DFT results

compound, symmetry, case, functional, remark, average volume per atom [A^3/atom], observed
Pd5Cu, P4/mmm, -, r2SCAN meta-GGA, -, 14, -
Ag2AlBSe4, I-4, -, PBE0, -, 22, -
HfVSb, I4/mmm, -0.5% (110) biaxial strain, BEEF-vdW, -, 19, -
YPd2Pb2, I4/mmm, -, r2SCAN-L, -, 24, -
MgHgSeTe, Pmm2, -, LAK, -, 32, -
Cd4GeSiO8, P2/m, -, DFT (PBEsol), -, 11, -
Li2SiSeO6, R3, -, PET-OMat-S (machine-learned potential), -, 9, -
Rh2MnIn, P4/mmm, FM configuration, DFT (PBEsol), -, 15, -
Co2Ag2CuIr, C2/m, -, DFT (PBEsol), -, 14, -
MgZnMo2N4, P-3m1, -, DFT (PBEsol), -, 10, -
inverse spinel magnesium orthotitanate, Imma, -1.5% (010) biaxial strain, DFT (PBEsol), -, 10, -
Ba2SiOSe3, P21/m, -, r2SCAN meta-GGA, -, 31, -
atokite (Pd3Sn), -, +3% (111) biaxial strain, r2SCAN meta-GGA, -, 17, unstrained Pd3Sn (Pm-3m): volume = 15.61 Å³/atom (diffraction)
GeBi2Sb2Se7, P-3m1, -, r2SCAN+rVV10, -, 27, -
Ag2TcFCl5, I4mm, -, r2SCAN+SOC, -, 23, -
Hg3ZnS2Se2, Cmm2, uniaxial strain ∥ [100]: -2%, DFT (PBEsol), -, 25, -
NiAgGa4, P4/mmm, uniaxial strain ∥ [001]: -3%, PET-OMat-S (machine-learned potential), -, 18, -
ZrNbGaC, P-6m2, "P-6m2 chemical order, 33% hetero-pairs", r2SCAN meta-GGA, -, 16, -
Li4Ge2S5O, Cm, -, HSE06 hybrid DFT, -, 18, -
MgCdBe2Se4, P3m1, -, r2SCAN+D3(BJ), -, 22, -
TiFe2Ga, Fm-3m, -, r2SCAN meta-GGA, doubtful, 13, volume = 12.54 Å³/atom (diffraction)
TaHf7N4, P3m1, +0.8% (0001) biaxial strain, r2SCAN meta-GGA, -, 15, -
K3Ag2AuAs2, C2/m, +1.2% (001) biaxial strain, PET-OMat-S (machine-learned potential), -, 29, -
D022 NbPd3, I4/mmm, -, r2SCAN meta-GGA, -, 15, volume = 15.01 Å³/atom (diffraction)
Ti6Y2N, P-3m1, at 3 GPa, HSE06 hybrid DFT, -, 18, -
Mg2Sc2Pd3Pt9, Cm, "Cm chemical order, 42% hetero-pairs", PET-OMAD-S (machine-learned potential), -, 15, -
HfSTe, F-43m, -, HSE06 hybrid DFT, -, 28, -
TaV2, Cmmm, +1.6% uniaxial strain along [100], PET-OMat-S (machine-learned potential), -, 15, unstrained TaV2 (Fd-3m): volume = 15.29 Å³/atom (diffraction)
NbMoSe4, R3m, pressurized to 1.5 GPa, GFN1-xTB (tight binding), -, 18, -
nickel disulfide (NiS2), P63mc, -, rVV10, -, 17, "NiS2 (Pa-3): volume = 15.24 Å³/atom (135 K, diffraction)"
Pb2MgSbBi, Cmc21, -, DFT (PBEsol), -, 30, -
Ti6CoPt, I4/mmm, +2% (001) biaxial strain, MACE-MPA-0 (machine-learned potential), -, 16, -